When the (010) Ga2GeSiO7 surface (Cm) (12.2 Å thick layer) is calculated with DFT-LDA, the E_vac − E_VBM is 7.58 eV.

We ran DFT (PBE) on Pt2GeCO2 (Pc) and found that its conduction-band effective mass is 0.41 m0.

When RbLaF4 (R-3m) is calculated with PET-MAD-S 1.6+D3(BJ) (machine-learned potential), the bulk elastic modulus is 49 GPa.

We ran vdW-DF-C09 on Hf2ZrTiS8 (P2/m) and found that its theoretical direct band gap is 0.590 eV.

When the (10-10) surface of Sr2MgH6 (P-3m1) (14.1 Å film) is calculated with DFT (PBEsol), the z_max − z_min of the slab's atomic positions is 12.77 Å and the closest atom–atom distance is 1.891 Å.

We ran DFT (PBEsol) on the (110) surface of CoCuAl (F-43m) (7.7 Å film) and found that its work function is 4.45 eV.

We ran DFT (PBEsol) on MnFeNi2 (I-4m2) (remark: not the ground state) and found that its total magnetic moment per atom is 0.55 μB/atom.

We ran r2SCAN meta-GGA on a neutral As-on-P antisite defect (AsP) in Ga5P2As3 (Cm) (supercell of 30 atoms) and found that its average nearest-neighbor outward relaxation at the defect site is 0.063 Å and its maximum host-atom displacement Δr_max is 0.070 Å.

We ran r2SCAN meta-GGA on the (110) Si3C surface (Imm2) (6.5 Å thick layer) and found that its average nearest-neighbor distance is 1.858 Å, its z_max − z_min of the slab's atomic positions is 5.832 Å and its closest atom–atom distance is 1.775 Å.

When BaCaW2O8 (I-4) is calculated with r2SCAN meta-GGA, the speed of sound (shear waves, polycrystal) is 2.143 km/s and the Debye temperature derived from elastic moduli is 290.1 K.

We ran r²SCANh on the (110) surface of Sc2AlN3 (I4/mmm) (4.4 Å film) and found that its E_vac − E_VBM is 4.06 eV.

We ran DFT (PBE) on a (110) film of ScRu (about 9 Å thick, with Hf for the outermost Sc) and found that its work function is 4.27 eV.

When the (010) AgAl3 surface (R-3m) (8.7 Å thick layer) is calculated with DFT (PBEsol), the average nearest-neighbor distance is 2.734 Å, the z_max − z_min of the slab's atomic positions is 7.122 Å and the closest atom–atom distance is 2.709 Å.

When FeCu (P4/mmm) is calculated with DFT (PBEsol), the polycrystalline P-wave velocity is 5.282 km/s, the speed of sound (shear waves, polycrystal) is 2.592 km/s and the Debye temperature derived from elastic moduli is 386.3 K.

We ran DFT (PBE) on a neutral missing Zn atom (VZn) in MgZnO2 (Cmmm) (supercell of 32 atoms) and found that its total magnetic moment per cell is 2 μB and its largest single-site spin moment (m_max) is 0.315 μB.

We ran AM05 on Fe6AlInC2 (Fm-3m) and found that its cell volume per atom is 10.6 Å³ per atom.

When the (110) zinc blende boron phosphide surface (9.6 Å thick layer) is calculated with SevenNet-0 (machine-learned potential), the surface energy σ is 1.27 J/m².

We ran PBE+D3 on a N atom occupying an O lattice site (NO) in low quartz (silicon dioxide) (1 of 18 replaced) and found that its total magnetic moment per cell is 1 μB and its largest single-site spin moment (m_max) is 0.910 μB.

When YScCu2 (P4/mmm) is calculated with WC (remark: doubtful: it includes the strain energy of another functional's geometry), the energy of mixing ΔE_mix (reference states: YCu and ScCu, both in space group Pm-3m) is 30.62 meV atom⁻¹.

We ran DFT (PBEsol) on iridium dioxide (P4_2/mnm) and found that its DOS within ~0.2 eV of EF is 0.484 states/eV per atom.

When PbZnSe2 (R3m) is calculated with DFT (PBE), the reciprocal of the direction-averaged inverse hole effective mass is 0.396 m0.

When double perovskite strontium nickel molybdate (I4/m) is calculated with mBJ, the largest single-site spin moment (m_max) is 1.784 μB. Experiment gives it an ordered moment of 1.92 μB (for Ni, 2 K, neutron powder diffraction).

We ran DFT (PBEsol) on Ni substituting for Mn in SrMnCoAs2 (I-4m2) (1 in 5) and found that its substitution energy E_sub is -0.41 eV.

We ran WC on zinc blende gallium(III) nitride (F-43m) and found that its cell volume per atom is 11.8 Å³ per atom. In the lab, GaN (P63mc) shows a volume of 11.52 Å³/atom (diffraction).